First-principles data

Crystal  Space group  Case  experimental value  Functional  Remark  Result
LiBeSb  Pnma  -  -  r2SCAN+rVV10  without LO-TO splitting  highest zone-center phonon frequency 450 cm⁻¹
InCl3 (indium(III) chloride)  C2/m  -  -  r2SCAN+rVV10 with independent particles and G0W0's gap, at 230 nm  -  birefringence at 230 nm, if that lies below the direct gap 0.029; refractive index at 230 nm, if that lies below the direct gap 1.98
CaHfN2  P4/nmm  -  -  DFT-HSE06  -  volume 15.7 Å³ per atom
Tc2OsC  P-6m2  -  -  anisotropic Eliashberg theory in PBEsol, with spin-orbit coupling  -  superconducting temperature by anisotropic Eliashberg theory, with spin-orbit coupling 0.4 K
fluorite-type PtGa2  Fm-3m  compare: mixture  volume = 17.21 Å³/atom (diffraction)  DFT-PBEsol  -  volume in PBEsol 17.29 Å³ per atom; formation energy in PBEsol -0.579 eV per atom
Ta2Te  P4/mmm  -  -  r2SCAN+D4  -  formation energy -0.25 eV per atom
Ca3MgSi2  P21/m  -  -  DFT-HSE06  -  calculated band gap 0.28 eV
YHfTaO6  C2/c  -  -  an optimally tuned hybrid (PBE-based)  -  tuned share of exact exchange at short range 27.3 %; spread of the Wannier function that it's tuned on 1.11 Å²
AlCrTe2  I-42d  -  -  r2SCAN+rVV10  -  mean electron effective mass 0.35 electron masses
LiBe3AlS5  P1  -  -  DFT-r2SCAN  -  static dielectric constant 7.1
Yb2Ag7  Cmcm  -  -  DFT-r2SCAN  -  net magnetic moment 0.00 μB per atom
ordered NbSe0.5S1.5  P-3m1  -  -  DFT-PBEsol  -  density 5.20 g/cm³; states at Fermi level 0.50 per eV per atom